Simulation summary

- orthorhombic lithium thiogallate: DFT (r2SCAN) unit cell dimension a 6.532 Å, cell parameter along the b axis 7.870 Å, unit-cell parameter c 6.244 Å [lab value: a = 6.519, b = 7.872, c = 6.238 Å (diffraction, on the paper's own axes)]
- CsO$_8$Te$_3$Y (R$\bar{3}$): MS2 V/N 17.3 Å³ per atom [lab value: volume = 17.48 Å³/atom (298 K, diffraction)]
- europium phosphate (P2$_1$/c): DFT-PBEsol elastic tensor component C$_{33}$ 172 GPa, elastic tensor component C$_{44}$ 50.9 GPa, elastic tensor component C$_{66}$ 48.0 GPa
- SbSBr (Pnma): HSE06+D3 unit cell dimension a 8.098 Å, cell parameter along the b axis 3.897 Å, unit-cell parameter c 9.594 Å [lab value: a = 8.26, b = 3.97, c = 9.79 Å (diffraction, on the paper's own axes)]
- pyrite iron disulfide (Pa$\bar{3}$): r2SCAN+rVV10 formation enthalpy -0.56 eV per atom [lab value: formation enthalpy = -177.9 kJ/mol (298 K)]
- Pd (Fm-3m): PBE+D3 V/N 14.7 Å³ per atom [lab value: volume = 14.75 Å³/atom (diffraction)]
- tetragonal dimanganese antimonide (P4/nmm): MS2 V/N 16.3 Å³ per atom [lab value: volume = 18.17 Å³/atom (diffraction)]
- B2 cesium iodide: DFT-PBEsol (remark: without LO-TO splitting) highest phonon wavenumber at q = 0 (without LO–TO splitting) 58 1/cm [lab value: highest zone-centre phonon = 63.71 cm⁻¹ (measured phonon dispersion)]
- OsO4 (C2/c): BLYP (remark: it relaxed far from the starting structure) unit cell dimension a 12.858 Å, cell parameter along the b axis 8.333 Å, unit-cell parameter c 15.925 Å, lattice parameter β 122.05 degrees
- cubic Laves phase V$_2$Zr: optB88-vdW net magnetic moment μ 0.00 μB per atom
- KTaO3 (Pm-3m), on the r2SCAN structure: G0W0@r2SCAN theoretical band gap E$_g$ 3.89 eV [lab value: band gap = 3.6 eV (powder, diffuse reflectance absorption spectroscopy)]
- W5Si3-type Cr$_5$Si$_3$: vdW-DF-cx m$_{spin}$(Cr) 0.00 Bohr magnetons, m$_{spin}$(Si) 0.00 Bohr magnetons